Relaxed structures from a DFT study of BAs (F-43m) with Zn on 1.56% of the B sites (5.7×10²⁰ cm⁻³); periodic array of neutral dopants, at the undoped r2SCAN lattice

They can include metastable forms, forms that only their symmetry keeps from distorting, and reference structures, such as a clean host or a free molecule. Many lattices were held, and may come from another functional.

A doped cell (64 As, 63 B and 1 Zn atoms), relaxed in r2SCAN on the undoped crystal's lattice:
128
Lattice="0 9.5689 9.5689 9.5689 0 9.5689 9.5689 9.5689 0" pbc="T T T"
Zn 0 0 0
B 2.424 2.424 0.014
B 4.784 4.784 0.001
B 7.145 7.145 0.014
As 3.607 3.607 1.194
As 5.962 5.962 1.194
As 1.306 1.306 1.306
As 8.263 8.263 1.306
B 2.424 0.014 2.424
B 0.014 2.424 2.424
B 4.786 2.393 2.393
B 2.393 4.786 2.393
B 7.176 4.783 2.393
B 9.555 7.145 2.424
B 4.783 7.176 2.393
B 7.145 9.555 2.424
As 3.607 1.194 3.607
As 1.194 3.607 3.607
As 5.981 3.588 3.588
As 3.588 5.981 3.588
As 8.375 5.962 3.607
As 5.962 8.375 3.607
As 10.762 8.376 3.586
As 8.376 10.762 3.586
B 4.784 0.001 4.784
B 2.393 2.393 4.786
B 7.176 2.393 4.783
B 0.001 4.784 4.784
B 4.784 4.784 4.784
B 9.568 4.784 4.784
B 2.393 7.176 4.783
B 7.176 7.176 4.786
B 11.959 7.179 4.784
B 4.784 9.568 4.784
B 9.569 9.569 4.785
B 7.179 11.959 4.784
As 5.962 1.194 5.962
As 3.588 3.588 5.981
As 8.375 3.607 5.962
As 1.194 5.962 5.962
As 5.981 5.981 5.981
As 10.765 5.98 5.98
As 3.607 8.375 5.962
As 8.373 8.373 5.981
As 13.158 8.373 5.98
As 5.98 10.765 5.98
As 10.765 10.765 5.981
As 8.373 13.158 5.98
B 7.145 0.014 7.145
B 9.555 2.424 7.145
B 0.014 7.145 7.145
B 2.424 9.555 7.145
B 4.783 2.393 7.176
B 2.393 4.783 7.176
B 7.176 4.786 7.176
B 11.959 4.784 7.179
B 4.786 7.176 7.176
B 9.569 7.176 7.176
B 14.354 7.179 7.179
B 7.176 9.569 7.176
B 11.961 9.569 7.176
B 4.784 11.959 7.179
B 9.569 11.961 7.176
B 7.179 14.354 7.179
As 8.263 1.306 8.263
As 1.306 8.263 8.263
As 5.962 3.607 8.375
As 10.762 3.586 8.376
As 3.607 5.962 8.375
As 8.373 5.981 8.373
As 13.158 5.98 8.373
As 5.981 8.373 8.373
As 10.765 8.372 8.372
As 15.552 8.376 8.376
As 3.586 10.762 8.376
As 8.372 10.765 8.372
As 13.157 10.765 8.373
As 5.98 13.158 8.373
As 10.765 13.157 8.373
As 8.376 15.552 8.376
B 7.145 2.424 9.555
B 4.784 4.784 9.568
B 9.569 4.785 9.569
B 2.424 7.145 9.555
B 7.176 7.176 9.569
B 11.961 7.176 9.569
B 4.785 9.569 9.569
B 9.569 9.569 9.569
B 14.353 9.569 9.569
B 7.176 11.961 9.569
B 11.961 11.961 9.569
B 9.569 14.353 9.569
As 8.376 3.586 10.762
As 5.98 5.98 10.765
As 10.765 5.981 10.765
As 3.586 8.376 10.762
As 8.372 8.372 10.765
As 13.157 8.373 10.765
As 5.981 10.765 10.765
As 10.765 10.765 10.765
As 15.552 10.762 10.762
As 8.373 13.157 10.765
As 13.158 13.158 10.765
As 10.762 15.552 10.762
B 7.179 4.784 11.959
B 4.784 7.179 11.959
B 9.569 7.176 11.961
B 7.176 9.569 11.961
B 11.961 9.569 11.961
B 9.569 11.961 11.961
B 14.354 11.959 11.959
B 11.959 14.354 11.959
As 8.373 5.98 13.158
As 5.98 8.373 13.158
As 10.765 8.373 13.157
As 8.373 10.765 13.157
As 13.158 10.765 13.158
As 10.765 13.158 13.158
As 15.55 13.156 13.156
As 13.156 15.55 13.156
B 7.179 7.179 14.354
B 9.569 9.569 14.353
B 11.959 11.959 14.354
B 14.353 14.353 14.353
As 8.376 8.376 15.552
As 10.762 10.762 15.552
As 13.156 13.156 15.55
As 15.55 15.55 15.55
